hexagonal NbPdGe (No. 186), on the lattice of HfPdGe by r²SCAN => mean distance to the nearest neighbour 2.631 Å, mean distance from the Nb site to its 14 nearest neighbours 3.029 Å
tetragonal MgCd<sub>2</sub>ZnS<sub>4</sub> (No. 111), on the lattice of MgCd2ZnSe4 by HSE06 => calculated band gap 2.4 eV
monoclinic HfO2 (P21/c) by AM05 => calculated band gap 4.1 eV [observed: band gap = 6.0 eV (monoclinic, approximate)]
MgZnSnO4 (Imma) by rigid-ion Morse (force field) => volume 11 Å³/atom
antiperovskite Mn<sub>4</sub>N, +1% uniaxial strain along [001] by GGA-PBEsol (remark: doubtful) => density of states within about 0.2 eV of the Fermi level 0.919 states/eV per atom, spin polarisation near the Fermi level 61.90 %, largest spin moment on one atom 3.072 μB, energy relative to the unstrained cell 0.718 meV/atom, uniaxial stress, positive in tension 3.166 GPa [observed: unstrained Mn4N (Pm-3m): ordered moment = 4 μB (for Mn, corner site)]
SiSe2 (Fdd2) by MACE-MPA-0 (machine-learned potential) (remark: without LO-TO splitting) => highest zone-center phonon 421 cm-1 [observed: SiSe2 (bulk chain structure of edge-sharing tetrahedra, Ibam): highest zone-centre phonon = 515 cm⁻¹ (Raman)]
rhombohedral SrCu<sub>3</sub> (No. 166) by GGA-PBEsol => resistivity at 300 K 10 μΩ cm
tetragonal Al<sub>2</sub>Se<sub>2</sub>Te (No. 109) by PET-OMat-S (machine-learned potential) => volume 30 Å³/atom
tetragonal Ti<sub>4</sub>Pd (No. 139) by optB86b-vdW => density of states within about 0.2 eV of the Fermi level 1.391 states/eV per atom
tetragonal YCoAl<sub>5</sub> (No. 123), +3% uniaxial strain along [100] by GGA-PBEsol => volume 17 Å³/atom
monoclinic GaBr<sub>2</sub>I (No. 12) by B3LYP => calculated smallest direct gap 4.160 eV
infinite-layer SrCuO2 (P4/mmm), +1.6% biaxial strain in the (001) plane by r²SCAN => volume 13 Å³/atom
orthorhombic InAl<sub>3</sub>PAs<sub>3</sub> (No. 25), at 2 GPa by r²SCAN+D3(BJ)-ATM (remark: without LO-TO splitting) => highest zone-center phonon 435 cm-1
SrHOCl (P63mc) by GGA-PBEsol => static dielectric constant 7
γ-InSe (No. 160), -3% biaxial strain in the (0001) plane by HSE06+D3(BJ) => volume 27 Å³/atom
tetragonal Cs<sub>2</sub>SnCl<sub>4</sub>Br<sub>2</sub> (No. 139) by r²SCAN+D3(BJ) (remark: doubtful: it includes the strain energy of another functional's geometry) => formation energy -1.8 eV/atom
tetragonal TiAu<sub>4</sub> (No. 139) by HSE06 (remark: doubtful: it relaxed to a cell whose proportions differ from the given one's by over 8%) => calculated band gap 0.0 eV
monoclinic Cu<sub>2</sub>SnS<sub>3</sub>, +1% uniaxial strain along [001], other dimensions held by MACE-MPA-0+D3(BJ) (machine-learned potential) => lowest optical phonon at the zone centre (negative if imaginary) 55.66 cm⁻¹
rhombohedral Ca<sub>4</sub>N<sub>2</sub>ClI (No. 166), +1.2% biaxial strain in the (11-20) plane by HSE06 => strain normal to the (11-20) plane -0.551 %
monoclinic MgCd<sub>3</sub>Te<sub>3</sub>S (No. 8) by GGA-PBEsol => electron effective mass 0.10 m_e
rhombohedral In<sub>4</sub>Al<sub>3</sub>As<sub>2</sub>Sb<sub>5</sub> (No. 160), +2% uniaxial strain along [0001] by GGA-PBEsol => energy relative to the unstrained cell 3.097 meV/atom, uniaxial stress, positive in tension 1.639 GPa
triclinic HgGaBr<sub>4</sub> (No. 2), at 4.5 GPa by r²SCAN+D3(BJ) => longest distance from Hg to its first shell of neighbours 2.628 Å, change in volume -16.91 %
rhombohedral Mg<sub>2</sub>SbN (No. 166) by r²SCAN (remark: without LO-TO splitting) => highest zone-center phonon 488 cm-1
Ag2Cu2TiS4 (I-42m) by PET-MAD-S 1.6 (machine-learned potential) (remark: without LO-TO splitting) => highest zone-center phonon 423 cm-1
Al4PAs2Sb (I-4) by HSE06 => calculated smallest direct gap 1.751 eV
cubic VMo (No. 221) by HSE06 => volume 14 Å³/atom
orthorhombic Ti<sub>5</sub>Pb (No. 65) by HSE06 => lowest optical phonon at the zone centre (negative if imaginary) 116.1 cm⁻¹
ZrPd3Si2 (P6/mmm) by BEEF-vdW => formation energy -0.5 eV/atom
tetragonal BeAl<sub>2</sub>Se<sub>4</sub> (No. 82) by PET-OMat-S (machine-learned potential) => elastic constant C44 37.53 GPa, highest zone-centre vibration of the computed cell 487.2 cm⁻¹, Poisson's ratio (Hill average) 0.238, longitudinal speed of sound in a polycrystal 4.571 km/s, transverse speed of sound in a polycrystal 2.681 km/s, elastic Debye temperature 312.0 K
tetragonal CuInGeS<sub>4</sub> (No. 82), on the lattice of CuInSiS4 by r²SCAN => lowest optical phonon at the zone centre (negative if imaginary) 85.24 cm⁻¹, mean electronic relative permittivity 6.702, long-wavelength refractive index (mean over directions) 2.589
orthorhombic Li<sub>4</sub>Mg<sub>2</sub>Cd<sub>2</sub>Bi<sub>3</sub>Sb (No. 42) by PET-MAD-S 1.6 (machine-learned potential) => shear modulus (Hill average) 23.47 GPa, Young's modulus (Hill average) 58.17 GPa, highest zone-centre vibration of the computed cell 306.5 cm⁻¹, energy of mixing from Li2MgCdBi2 and Li2MgCdSb2 in the P-4m2 structure -0.165 meV/atom, Poisson's ratio (Hill average) 0.239, longitudinal speed of sound in a polycrystal 3.496 km/s
tetragonal TiRuRh<sub>2</sub> (No. 123), on the lattice of TiRuNi2 by LDA (VWN) => density of states within about 0.2 eV of the Fermi level 0.993 states/eV per atom, mean Fermi velocity 4.252 10⁵ m/s